First-principles data

## CaLi2Na2P2 (R-3m), -2.4% [1-100] uniaxial strain
HSE results
theoretical minimum vertical band gap: 1.956 eV

## rhombohedral Ba2BiO6Ta
PBEsol0 results
theoretical minimum vertical band gap: 4.299 eV
observed: Ba2BiO6Ta (R-3): band gap 3.2 eV (film, 40 nm, optical absorption)

## RbK2TlBr4 (P2/m), +3.6% biaxial strain in the (001) plane, other dimensions held
HSE results
theoretical minimum vertical band gap: 4.720 eV

## AlAs2In5P4 (P3m1), biaxial ε∥ = +0.8%, (0001) plane
evGW0@r²SCAN results
theoretical minimum vertical band gap: 1.232 eV

## PdF4 (palladium(IV) fluoride) (Fdd2), biaxial ε∥ = +2.4%, (001) plane
r²SCAN results
theoretical minimum vertical band gap: 1.272 eV

## BGaP2 (P-4m2)
optPBE-vdW results
theoretical minimum vertical band gap: 0.911 eV

## Cd4SSe3 (Pm), +1.6% biaxial strain in the (001) plane
evGW0@r²SCAN results
theoretical minimum vertical band gap: 1.375 eV

## AgGaSe2 (silver selenogallate) (P-4m2), +2.4% [110] uniaxial strain
GW (G0W0 from r²SCAN) results
theoretical minimum vertical band gap: 0.776 eV
observed: unstrained AgGaSe2 (I-42d): band gap 1.83 eV

## CsScS2 (P63/mmc), at 1.5 GPa
LDA (VWN)+SOC results
theoretical minimum vertical band gap: 2.245 eV

## BeMg4Se5 (I-4), using the BeCd4Se5 cell parameters
HSE results
theoretical minimum vertical band gap: 3.404 eV

## Al2N4ScY (C2/m), biaxial ε∥ = +2.4%, (010) plane
HSE12s results
theoretical minimum vertical band gap: 2.656 eV

## ordered Cs0.5Rb0.5GeF3 (Pm)
GW (G0W0 from r²SCAN) results
theoretical minimum vertical band gap: 6.424 eV

## AlNO2Zn2 (Cmc21)
PBE0 results
theoretical minimum vertical band gap: 3.975 eV

## AlH3K3Sb3Sc2 (R3)
HISS+SOC results
theoretical minimum vertical band gap: 2.389 eV

## HfS3Se5Sn3 (P3m1), +1.5% [11-20] uniaxial strain
MGGAC results
theoretical minimum vertical band gap: 1.651 eV

## Na2GeTeO6 (R-3), on the lattice of Na2TiTeO6
CAM-B3LYP+SOC results
theoretical minimum vertical band gap: 4.926 eV